* AgS in C2/c, biaxially strained by -0.8% in the (001) plane: PBEsol volume 18.9 A^3/atom
* ThAu2 in P6/mmm: AM05 volume 21.8 A^3/atom [expt.: volume 22.25 Å³/atom (diffraction)]
* ScInO3 in R3c: PBEsol computed direct gap E_g,dir 2.847 eV
* PdAl2 in Fm-3m: PBE volume 17.5 A^3/atom
* MoSSe, sheet, +1% biaxial strain in its plane: PBE min. optical phonon freq. at Γ (imag. as negative) 198.6 cm⁻¹
* cubic strontium hafnium oxide in Pm-3m: GW (G0W0@PBE) computed band gap 5.54 eV [expt.: band gap 6.1 eV (cubic perovskite)]
* W2MoO9 in Cmmm, +1.2% uniaxial strain along [010]: PBEsol a-axis length 7.388 Å, b-axis length 12.95 Å, length of lattice vector c 3.801 Å, theoretical density 5.549 g/cm3, mean NN distance 1.904 Å, distance from tungsten to the closest atom in its first coordination shell 1.900 Å
* Rb2IBr in P4/mmm: PBE volume 41.1 A^3/atom
* WReS3Se in P3m1: PBE+D3(BJ) DOS near E_F (about ±0.4 eV) 0.447 states/eV per atom, spin polarization near E_F 10.63 %, maximum site-projected spin moment 0.448 Bohr magnetons
* Cs2CdSnBr5Cl in Amm2, pressurized to 4 GPa: PBEsol volume 31.1 A^3/atom
* NbRuCo in Imma, biaxially strained by +1% in the (100) plane: PET-OMat-S (machine-learned potential) energy difference ΔE with respect to the unstrained lattice 3.013 meV atom⁻¹, average in-plane stress (tensile positive) 3.334 GPa
* TiC (titanium(IV) carbide) in P63/mmc: PBEsol DOS near E_F (about ±0.2 eV) 0.117 states/eV per atom, G_VRH 80.47 GPa, VRH Young's modulus 213.8 GPa, second-order elastic constant C11 268.3 GPa, second-order elastic constant C12 218.2 GPa, second-order elastic constant C13 90.86 GPa [expt.: TiC (Fm-3m): shear modulus 182 GPa (isotropic average of measured elastic constants), Young's modulus 430 GPa (whisker)]